{"formula": "KMnH3", "sg": "Pm-3m", "case": "no spin", "xc": "LDA", "remark": "doubtful: it includes the strain energy of another functional's geometry", "E − EFM (FM-initialized reference) [meV per Mn atom]": 875.6}
{"formula": "Ga3P2N", "sg": "Cc", "case": "[010] axis strained uniaxially by -1.6%", "xc": "PBE", "elastic strain energy [meV atom⁻¹]": 2.283, "uniaxial normal stress (compression negative) [GPa]": -2.606}
{"formula": "Fe2PtCo", "sg": "Cmmm", "xc": "WC", "total magnetic moment per atom [μB/atom]": 1.83}
{"formula": "Cd2SSe", "sg": "R3m", "case": "under biaxial strain of +2% in the (0001) plane", "xc": "PBEsol", "calculated minimum vertical band gap [eV]": 0.614}
{"formula": "AgAl5", "sg": "C2/m", "xc": "EAM (force field)", "arithmetic mean of the Voigt and Reuss shear moduli [GPa]": 27.23, "Hill-averaged Young's modulus [GPa]": 74.28, "ν_VRH": 0.364, "vL (polycrystal) [km s⁻¹]": 5.613, "isotropic aggregate VS [km s⁻¹]": 2.598, "θD from elastic constants [K]": 341.2}
{"formula": "Nb3CrO8", "sg": "Immm", "xc": "SevenNet-l3i5 (machine-learned potential)", "arithmetic mean of the Voigt and Reuss shear moduli [GPa]": 63.03, "Hill-averaged Young's modulus [GPa]": 169.4}
{"formula": "InN", "xc": "GFN1-xTB (tight binding)", "arithmetic mean of the Voigt and Reuss shear moduli [GPa]": 28.58, "Hill-averaged Young's modulus [GPa]": 76.27, "C11 [GPa]": 118.8, "C12 [GPa]": 56.96, "C13 [GPa]": 52.33, "C33 [GPa]": 130.9, "experimental value": "C12 104 GPa (wurtzite, 300 K); InN (P63mc): C11 225 GPa (film, grazing-incidence inelastic x-ray scattering), C13 108 GPa (film, grazing-incidence inelastic x-ray scattering), C33 265 GPa (film, grazing-incidence inelastic x-ray scattering)"}
{"formula": "ilmenite-type MnGeO3", "sg": "R-3", "case": "[0001] axis strained uniaxially by +2%", "xc": "PBEsol", "effective mass of electrons [m_e]": 0.31}
{"formula": "CdPdAl2", "sg": "Fm-3m", "xc": "r2SCAN", "average DOS within approximately ±0.2 eV of the Fermi level [states/eV per atom]": 0.457, "mean Fermi speed [10⁵ m/s]": 7.185}
{"formula": "B2 RhAl", "sg": "Pm-3m", "xc": "PET-OMat-S (machine-learned potential)", "V/N [Å³/atom]": 13.5}
{"formula": "Ag3ClBr2", "sg": "P-3m1", "xc": "SevenNet-0 (machine-learned potential)", "lowest optical-branch frequency at the BZ center (negative for an imaginary mode) [cm-1]": -28.78}
{"formula": "anti-K2NiF4-type Ca4Bi2O", "case": "[001] axis strained uniaxially by -1.5%", "xc": "PBE0@PBE", "calculated minimum vertical band gap [eV]": 2.586}